| Formula | Symmetry | System | experiment | Functional | Remark | Result |
|---|---|---|---|---|---|---|
| RbFeCl3 | P63/mmc | (0001) plane strained biaxially by +2% | - | DFT-LDA | - | net moment 0.8 μB/atom |
| SnSiO4 | Cmmm | +6.75% shear strain between [001] and [010] | - | rigid-ion Morse (force field) | - | energy relative to the unstrained cell 6.203 meV/atom; shear stress 3.257 GPa |
| Ag2PdH4 | I4/mmm | - | - | r2SCAN meta-GGA | - | density 7.252 g/cm³; mean distance to the nearest neighbour 1.850 Å; lattice constant a 5.140 Å; lattice constant c 5.655 Å; mean distance from the Ag site to its 8 nearest neighbours 2.307 Å |
| 3R-MoSSe | - | - | MoSSe (P3m1): optical gap 1.78 eV (film, 1 layer, 0 K, photoluminescence of the neutral exciton) | PBE+D3(BJ) | - | computed band gap 0.7 eV |
| Ta2FeNiS2 | Pm | - | - | GGA-PBE | - | energy of formation -0.4 eV/atom |
| Rb3Na2Br5 | I4/mmm | - | - | GGA-PBE | - | hole mass (harmonic mean over directions) 1.748 m_e |
| RbVCl3 | P63/mmc | (0001) plane strained biaxially by +1.5% | - | GGA-PBE | - | strain normal to the (0001) plane -0.366 % |
| Sb2Te3 | R-3m | (0001) plane strained biaxially by -3% | - | DFT-LDA | - | mean in-plane stress, positive in tension -2.362 GPa |
| Be4ReGa | F-43m | - | - | GGA-PBE | - | energy of formation -0.1 eV/atom |
| Li2SnF6 | P-31m | - | - | r2SCAN meta-GGA | without LO-TO splitting | top optical phonon 572 cm-1 |
| K3W4O12 | Im-3m | - | - | r2SCAN meta-GGA | - | volume 12 Å³/atom |
| HfCo2Si2 | I4/mmm | - | - | PET-OMat-S (machine-learned potential) | - | volume 13 Å³/atom |